Simulation summary

r²SCAN predicts that Ti2AlN (space group P63/mmc) (-1% uniaxial strain along [1-100]) has a lowest optical phonon frequency at Γ (imaginary shown as negative) of 108.4 cm-1.

TM predicts that Ta4FeCo (space group I422) has a mean density of states in a window of roughly ±0.2 eV centred on EF of 0.991 states/eV per atom.

r²SCAN predicts that MnO6Pt3 (space group Cmmm) (remark: not the ground state) has an a of 7.142 Å, a cell parameter along the b axis of 10.02 Å, a c-axis lattice parameter of 3.187 Å, a density of 10.72 g/cc, an average nearest-neighbor distance of 2.023 Å and an average bond length from Pt to its 4 closest atoms of 2.012 Å.

DD-RSH-CAM predicts that ordered Al0.5In1.5O3 (space group R3) has a computed lowest direct band-gap energy E_dir of 4.747 eV.

HSE gives InMg5Pd (space group P4/mmm) a lowest optical phonon frequency at Γ (imaginary shown as negative) of 95.24 cm-1.

r2SCAN+D3(BJ)-ATM+SOC predicts that wurtzite AsIn (+2% [11-20] uniaxial strain) (remark: doubtful: the gap is so narrow that the bands may be crossed or inverted) has a computed lowest direct band-gap energy E_dir of 0.047 eV. As measured, AsIn (wurtzite, P63mc) has a band gap of 0.48 eV (nanostructure, 10 K, polarized photocurrent spectroscopy).

MACE-MPA-0 (machine-learned potential) predicts that full-Heusler Fe2SnTi (shear strain of +1.8% between the [001] and [110] directions) (remark: without LO-TO splitting) has a maximum zone-center phonon frequency (no LO-TO splitting) of 249 cm-1.

GGA-PBEsol predicts that PbSnTeSe (space group P21/m) (+3.6% shear strain between [100] and [010]) has a lowest optical phonon frequency at Γ (imaginary shown as negative) of 20.18 cm-1.